Computed values

With SevenNet-0 (machine-learned potential), we obtain for trigonal intermetallic AgCuAl₂ (P3m1) a shear modulus (VRH average) of 30.21 GPa, an E_VRH of 83.00 GPa, an elastic tensor component C11 of 134.6 GPa, an elastic tensor component C12 of 91.80 GPa, an elastic tensor component C13 of 89.43 GPa and an elastic tensor component C33 of 184.2 GPa.
Calculations on monoclinic intermetallic TaWMo₂ (P2/m) with DFT-PBEsol yield a DOS within ~0.2 eV of EF of 0.405 states/eV per atom, an avg. Fermi velocity vF of 7.593 10⁵ m/s, a shear modulus (VRH average) of 123.0 GPa, an E_VRH of 321.0 GPa, a Drude plasma energy ħω_p averaged over directions of 7.017 eV and a direction-averaged ρλ of 9.154 10⁻¹⁶ Ω m².
Calculations on cubic Pt (Fm3̄m) (P = 1.5 GPa) with DFT (LDA) yield a DOS within ~0.2 eV of EF of 1.784 states/eV per atom, an avg. Fermi velocity vF of 4.380 10⁵ m/s, a Drude plasma energy ħω_p averaged over directions of 8.943 eV and a direction-averaged ρλ of 3.425 10⁻¹⁶ Ω m². Experimentally, Pt (Fm-3m) at ambient pressure has a plasma energy of 5.15 eV (Drude fit by eye to infrared optical constants).
Calculations on tetragonal intermetallic TiTaRu₂ (P4/mmm) with DFT-PBEsol yield an elastic tensor component C13 of 221.9 GPa, an elastic tensor component C33 of 319.3 GPa, an elastic tensor component C44 of 93.65 GPa, a Drude plasma energy ħω_p averaged over directions of 4.750 eV, an unscreened plasma energy in the basal plane of 4.670 eV and an intraband plasma energy for polarisation parallel to the c axis of 4.904 eV.
Calculations on cubic sodium lithium selenide NaLi₇Se₄ (P4̄3m) with PET-OMAD-S (machine-learned potential) yield a shear modulus (VRH average) of 21.25 GPa, an E_VRH of 52.29 GPa, a Γ-point frequency of the computational cell's topmost phonon branch of 421.4 cm⁻¹, an excess enthalpy over a mechanical mixture of Fm3̄m Li₂Se and Fm3̄m Na₂Se of 24.59 meV/atom, a Poisson's ratio (Voigt–Reuss–Hill average) of 0.230 and a polycrystalline longitudinal sound velocity of 4.599 km/s.
With PET-OMAD-S (machine-learned potential), we obtain for cubic ruthenium selenide RuSe₂ (Pa3̄) (P = 4.5 GPa) (remark: without LO-TO splitting) a highest optical phonon frequency at Γ of 287 cm⁻¹.
With CHGNet 0.3.0 (machine-learned potential), we obtain for B2 LuAu (Pm3̄m) (under biaxial strain of +3% in the (001) plane) a lowest ω_opt(Γ) (< 0 if imaginary) of 47.06 cm⁻¹.
With DFT-PBEsol, we obtain for CdF2 (P42/mnm) an atomic volume of 15.3 Å^3/atom. In the lab, CdF2 (Fm-3m) shows a volume of 13.03 Å³/atom (diffraction).
Calculations on tetragonal sodium mercury oxide Na₂HgO₂ (I4/mmm) with PET-OMAD-S (machine-learned potential) yield an atomic volume of 15.4 Å^3/atom. Measurements on Na2HgO2 (I4/mmm) find a volume of 15.58 Å³/atom (diffraction).
With DFT-PBEsol, we obtain for wurtzite GeC (P63mc) an atomic volume of 12.0 Å^3/atom.
With DFT-PBEsol, we obtain for B2 MgAg (under biaxial strain of +3% in the (001) plane) (remark: doubtful: the k-mesh, or the interpolation on it, may be too coarse) a lowest ω_opt(Γ) (< 0 if imaginary) of 193.2 cm⁻¹, an ab-plane electron-phonon resistivity at 300 K of 4.230 micro-ohm cm, an e-ph resistivity at 300 K (I ∥ c) of 4.176 micro-ohm cm, an EPC constant λ of 0.256 and an electronic mean free path at T = 300 K of 23.12 nm. Experiment gives unstrained MgAg (Pm-3m) a resistivity of 4.873 μΩ cm.
Calculations on rhombohedral HgZnSeTe (R3m) with PET-OMAD-S (machine-learned potential) yield an atomic volume of 28.3 Å^3/atom.